First-principles data

At the r2SCAN+rVV10 level, InTh5Te4 (P2/m) shows a ρ of 10.37 g/cm³, a formation energy ΔE_cp relative to the most competing phases of 31 meV/atom, an E_coh of 5.46 eV atom⁻¹ and a density of states at the Fermi level of 0.62 per eV per atom. At the r²SCAN level, MgO3Ti (P21/c, monoclinic) shows a shear modulus G of 95 GPa and an E-modulus of 241 GPa. According to r²SCAN, Ag10O13Si4 (P-1, triclinic) has a shear modulus G of 16 GPa and an E-modulus of 44 GPa. According to r²SCAN, CsNb2O10Sr2TiTl (Cc, monoclinic) has a volume of 15.0 A^3/atom. According to r²SCAN, AlFeRu2Sc2 (113) (Cmcm, orthorhombic) has a surface energy of 2.02 J/m^2. At the r²SCAN level, Li2N5Ti4 (C2/m, monoclinic) shows a B_0 of 158 GPa. At the r²SCAN level, HgInS4Y (Imma, orthorhombic) shows a B_0 of 68 GPa. According to HSE06 with spin-orbit coupling, Cu2S2SiTe2Zn (C2, monoclinic) has a computed band gap E_g of 1.70 eV. At the r²SCAN level, LaPtIn2 (Cmcm) shows a shear modulus G of 31 GPa and an E-modulus of 82 GPa. According to r²SCAN, BaSrCaMoO6 (F-43m) has a total magnetic moment per atom of 0.00 μ_B/atom. At the HSE06 level, chalcopyrite As2SiZn shows a computed band gap E_g of 1.79 eV. In experiments on it, the band gap is 1.74 eV (experimental pseudodirect gap quoted from Landolt-Börnstein). According to r²SCAN, NbPd3Te (Pmmm) has a shear modulus G of 32 GPa and an E-modulus of 79 GPa.